Computed values

Nb8Ni3Ru in C2/m was studied in DFT-PBEsol, where its volume equals 15.4 Å³ per atom.
Within DFT-HSE06, SrAu2CuGe in Imm2 is found to have a volume of 21.3 Å³ per atom.
Sb2Te3 (antimony telluride) in #11 was studied in DFT-r2SCAN, where its volume equals 35.7 Å³ per atom. Measurements on Sb2Te3 (R-3m) find a volume of 31.24 Å³/atom (diffraction).
Ge2Si in P-3m1 was studied in GFN1-xTB (tight binding), where its volume equals 23.4 Å³ per atom.
full-Heusler Co2FeSi was studied in HSEsol, where its volume equals 10.8 Å³ per atom.
Within DFT (LDA), HfPtAg2 in #139 is found to have a volume of 16.4 Å³ per atom.
FeIr3Rh in #8 was studied in DFT-r2SCAN (remark: not the ground state), where its volume equals 13.8 Å³ per atom.
CsZnSbCl6 in #149 was studied in PET-OMat-S (machine-learned potential), where its volume equals 34.7 Å³ per atom.
NiAs-type magnesium telluride in #194 was studied in BEEF-vdW, where its volume equals 27.0 Å³ per atom. In the lab, MgTe (P63mc) shows a volume of 33.00 Å³/atom (diffraction).
Within DFT-PBEsol, YGaH6 in #166 (biaxial ε∥ = -1%, (0001) plane) is found to have a volume of 8.1 Å³ per atom.
La2CrMoO8 in #5 was studied in DFT-HSE06 (remark: doubtful), where its volume equals 13.6 Å³ per atom.
Within r2SCAN+D3(BJ), Al4Se3S3 in Cm (+0.5% uniaxial strain along [001]) is found to have a volume of 21.2 Å³ per atom.
Ba3Fe2PbSe9 in #164 was studied in DFT-r2SCAN, where its volume equals 28.5 Å³ per atom.
Within DFT-PBEsol, β-cristobalite SiO2 in I-42d is found to have a volume of 15.2 Å³ per atom. As measured, SiO2 (P3221) has a volume of 12.55 Å³/atom (diffraction).
Within DFT (LDA), LiHfRhPb in #216 is found to have a volume of 16.4 Å³ per atom.
ordered Sn0.625Ge0.375 in #1 was studied in DFT-PBEsol, where its volume equals 26.6 Å³ per atom.
YCo2P2 in I4/mmm (-0.8% biaxial strain in the (100) plane) was studied in DFT-HSE06, where its volume equals 13.5 Å³ per atom.
Pb2Ti3O8 in #12 was studied in SevenNet-l3i5 (machine-learned potential), where its volume equals 14.2 Å³ per atom.
VTiCN in #160 (external pressure of 2.5 GPa) was studied in DFT-r2SCAN, where its volume equals 9.2 Å³ per atom.
Hf4N2AsSb in #187 was studied in DFT (LDA), where its volume equals 15.3 Å³ per atom.
Within DFT-r2SCAN, K2ScInI4Br2 in P-1 is found to have a volume of 40.8 Å³ per atom.
KNaTeBr2Cl4 in #5 was studied in PET-OMAD-S (machine-learned potential), where its volume equals 32.6 Å³ per atom.
Within DFT-PBEsol, RuCo2NiSi8 in #123 (biaxial ε∥ = +3%, (001) plane) is found to have a volume of 13.4 Å³ per atom.
MAX-phase Ti2GaN was studied in MS-B86bl, where its volume equals 13.0 Å³ per atom.